Computed values

TiMoRu6 (P4/mmm) by DFT-HSE06 -> calculated band gap Eg 0.0 eV
B-V2O5 by GW (G0W0@HSE06) -> calculated band gap Eg 2.9 eV [observed: V2O5 (Pmmn): band gap = 2.3 eV]
HfNbC2 (R-3m, #166), +2% biaxial strain in the (11-20) plane by HSEsol -> calculated band gap Eg 0.0 eV
ZrAlSe (P4/nmm) by HISS -> calculated band gap Eg 0.0 eV
YAl (Pm-3m, #221) by GW (G0W0@PBEsol) -> calculated band gap Eg 0.0 eV
SnPbS4 (P21/c, #14) by DFT-HSE06 -> calculated band gap Eg 0.8 eV
NbMn (Pm-3m, #221) by DFT (LDA) -> calculated band gap Eg 0.0 eV
AlV3O6 (R3, #146) by SOGGA (remark: not the ground state) -> calculated band gap Eg 0.0 eV
CdHg2ZnTe4 (P-4m2, #115) by GAM -> calculated band gap Eg 0.0 eV
Mg6PtIn2 (P-62m) by DFT-HSE06 -> calculated band gap Eg 0.0 eV
TiS2 (Pca21, #29), on the lattice of HfS2 by DFT-HSE06 -> calculated band gap Eg 1.2 eV [observed: unstrained TiS2 (C6 (CdI2 type), P-3m1): optical gap = 0.7 eV (298 K, near-stoichiometric, slightly Ti-rich)]
Ti3C2Si MAX phase by PBEsol+DMFT -> calculated band gap Eg 0.0 eV [observed: band gap = 0 eV (a metal, no gap)]
Zn3CdBi2P2N8 (P1, #1), on the lattice of Zn3CdIn2P2N8 by DFT-HSE06 -> calculated band gap Eg 2.1 eV
cubic BAs, at 6 GPa by DFT-HSE06 -> calculated band gap Eg 1.8 eV [observed: BAs (cubic (zinc blende), F-43m) at ambient pressure: band gap = 1.82 eV (single crystal, 300 K, UV-visible absorption)]
NbRh5 (Cmmm, #65), -2.4% biaxial strain in the (001) plane by HISS -> calculated band gap Eg 0.0 eV
Zr3CN2 (P-3m1, #164) by DFT-HSE06 -> calculated band gap Eg 0.0 eV
Fr2Cd2BrCl5 (Amm2) by r2SCAN+rVV10 -> calculated band gap Eg 4.0 eV
MgY2Zn (Fm-3m, #225) by HISS -> calculated band gap Eg 0.0 eV
KIrS2 (P-3m1) by DD-r2SCANH -> calculated band gap Eg 2.4 eV
Sr2CuAuO4 (P4/mmm) by mBEEF (remark: doubtful: the cell isn't fully relaxed) -> calculated band gap Eg 0.0 eV
Al4PAs3 (R3m), at 2 GPa by DFT-HSE06 -> calculated band gap Eg 2.0 eV
Mg2Hf2AsP3 (Pm, #6), at 3 GPa by DFT-HSE06 -> calculated band gap Eg 0.0 eV
AlB2N3 (P-4m2, #115), +1% biaxial strain in the (001) plane by DFT-HSE06 -> calculated band gap Eg 3.6 eV
TaHfW3 (I4mm), on the lattice of TaNbW3 by r2SCAN+rVV10 -> calculated band gap Eg 0.0 eV
LiRuF6 (P312, #149), +2.4% biaxial strain in the (0001) plane, other dimensions held by DFT-PBEsol -> calculated band gap Eg 1.0 eV
SrAgZnAl2 (Imm2, #44) by WC -> calculated band gap Eg 0.0 eV
K2ZnCl4 (I4/mmm, #139), on the lattice of Rb2ZnCl4 by DFT-HSE06 -> calculated band gap Eg 4.7 eV
Cr3Si-type Mo3Sn, +1.6% biaxial strain in the (110) plane by PBEsol+DMFT -> calculated band gap Eg 0.0 eV
Ag3Sc2Au2Zn (P-4m2) by OFR2 -> calculated band gap Eg 0.0 eV
LuGa2Ge2 (I4/mmm, #139) by DFT (LDA) -> calculated band gap Eg 0.0 eV
Ca2Co3Au (R-3m, #166), -1% biaxial strain in the (10-10) plane by DFT (LDA) -> calculated band gap Eg 0.0 eV
CoRhPt4Al6 (I4/mmm, #139) by revTPSS -> calculated band gap Eg 0.0 eV